PBEsol+D3(BJ) gives B₂NP (Cm) (+2.4% [001] uniaxial strain) a total energy per atom referenced to zero strain of 6.190 meV per atom and a uniaxial stress σ (positive in tension) of 9.145 GPa.
DFT (PBE) gives Ti₄CN₃ (Pm3̄m) a bulk modulus of 272 GPa.
r2SCAN meta-GGA gives ordered Sn₀.₅Ge₀.₅O₂ (Pnc2) (biaxially strained by +3% in the (001) plane) an atomic volume of 10.9 Å^3/atom.
PBEsol+D3(BJ) predicts that 3C-silicon carbide (biaxially strained by +3% in the (110) plane) has an atomic volume of 10.7 Å^3/atom. When unstrained SiC (F-43m) is measured, the volume is 10.35 Å³/atom (diffraction).
PET-MAD-S 1.6 (machine-learned potential) gives an isolated sheet of SnTaS₃Se (biaxially strained in plane by -1%) a total energy per atom referenced to zero strain of 1.836 meV per atom and an avg. in-plane σ_2D (tension > 0) of -0.753 N/m.
DFT (PBE) predicts that ScInCu₂O₄ (P3̄m1) (remark: without LO-TO splitting) has a highest Γ-point phonon frequency of 700 cm⁻¹.
PET-OMat-S (machine-learned potential) predicts that Mg₄Sb₂Se (P4/mmm) (remark: doubtful: the cell is unstable against strain in DFT) has an elastic stiffness constant C11 of 79.18 GPa, an elastic stiffness constant C12 of 14.54 GPa, an elastic stiffness constant C13 of 16.78 GPa, an elastic stiffness constant C33 of 101.8 GPa and an elastic stiffness constant C44 of 21.50 GPa.
r2SCAN meta-GGA predicts that WNb₄Si₅ (R3̄m) has a density of states N(E) averaged over approximately E_F ± 0.2 eV of 0.594 states/eV per atom.
DFT (PBEsol) gives SnSiGe2 (P3m1) (P3m1 order with 17% unlike pairs) a density of 4.889 g/cm3, a mean nearest-neighbor separation of 2.482 Å, a unit-cell parameter a of 4.123 Å and a unit cell dimension c of 20.21 Å.
DFT-LDA predicts that ordered Ge₀.₁₂₅Si₀.₈₇₅C (P3m1) (remark: without LO-TO splitting) has a highest Γ-point phonon frequency of 941 cm⁻¹.
r2SCAN meta-GGA gives orthorhombic barium hydride an atomic volume of 18.4 Å^3/atom. In the lab, it shows a volume of 18.54 Å³/atom (diffraction).
DFT (PBE) gives WP2 (C2/m) (+2% uniaxial strain along [001]) a density of states N(E) averaged over approximately E_F ± 0.2 eV of 0.273 states/eV per atom, a total energy per atom referenced to zero strain of 5.267 meV per atom and a uniaxial stress σ (positive in tension) of 5.732 GPa.
r2SCAN meta-GGA gives AlInPAs (R3m) a harmonic average of the effective mass of holes over crystal directions of 0.219 m_e.
SevenNet-l3i5 (machine-learned potential) gives Ni₂Pd (Immm) (biaxially strained by +1% in the (010) plane) an atomic volume of 12.6 Å^3/atom.
DFT (PBE) predicts that BCTSe (Ama2) (-3% biaxial (001) strain at constant perpendicular cell length) has a total energy per atom referenced to zero strain of 14.69 meV per atom and a ⟨σ_∥⟩ (tension positive) of -2.954 GPa.
DFT (PBEsol) gives Au₄NF (P4̄3m) a wavenumber of the lowest-lying optical phonon at the Brillouin zone centre (negative if imaginary) of 12.47 cm⁻¹.
rev-vdW-DF2 predicts that PbCsFBr₂ (P4/mmm) (-1.5% [110] uniaxial strain) has an average electron effective mass of 0.26 m_e.
DFT-LDA predicts that LiCdAuSn (F-43m) (on the lattice of LiInAuSn) has a calculated bandgap energy of 0.00 eV.
DFT (PBEsol) gives PbAu₄SiP₂As₂ (Amm2) an atomic volume of 20.3 Å^3/atom.
DFT (PBE) gives MnSnBi (Fmmm) (-1.5% biaxial strain in the (010) plane) a longest Mn bond length in the first coordination shell of 2.956 Å and a strain component in the direction normal to (010) of 1.131 %.
optB86b-vdW gives In₃NSb₂ (P3m1) a density of states N(E) averaged over approximately E_F ± 0.2 eV of 0.252 states/eV per atom.
DFT (PBEsol) predicts that Hf₂PbSiO₈ (Pm) has a ΔE_f of -2.64 eV/atom.
DFT (PBE) gives filled skutterudite Os₄LaSb₁₂ a ΔE_f of -0.18 eV/atom.
PET-OMat-S (machine-learned potential) predicts that TlGaCr₄C₂ (P6̄m2) (remark: without LO-TO splitting) has a highest Γ-point phonon frequency of 641 cm⁻¹.
PET-OMat-S (machine-learned potential) predicts that NiPdCo₂Ge₄ (Pm) (-1% [010] uniaxial strain) has a total energy per atom referenced to zero strain of 0.220 meV per atom and a uniaxial stress σ (positive in tension) of -0.500 GPa.
DFT (PBEsol) predicts that TaHf₂ScO₈ (I4̄) (biaxially strained by +2% in the (001) plane) has a wavenumber of the lowest-lying optical phonon at the Brillouin zone centre (negative if imaginary) of 62.29 cm⁻¹, an average ε_∞ of 5.347, a polarization-averaged long-wavelength refractive index of 2.312 and a double refraction (n_e − n_o) of -0.130.
DFT (PBE) predicts that FeTeSe (Pmn21) (remark: doubtful: the gap is so narrow that the bands may be inverted) has an average electron effective mass of 1.24 m_e.
SevenNet-0 (machine-learned potential) predicts that Cd3O2Se (P-3m1) has an atomic volume of 16.3 Å^3/atom.
DFT (PBEsol) predicts that PbMg2SeTe2 (Cm) has a harmonic average of the effective mass of holes over crystal directions of 0.758 m_e.
PET-OMat-S (machine-learned potential) predicts that ordered In₀.₅Ga₀.₂₅Al₀.₂₅N (P3m1) (under 3 GPa) has a wavenumber of the lowest-lying optical phonon at the Brillouin zone centre (negative if imaginary) of 70.22 cm⁻¹.
r2SCAN meta-GGA predicts that Sb2Sn2O7 (Fd-3m) has a ΔE_f of -1.45 eV/atom.
DFT (PBE) gives VTa₃O₁₀ (Amm2) an atomic volume of 16.8 Å^3/atom.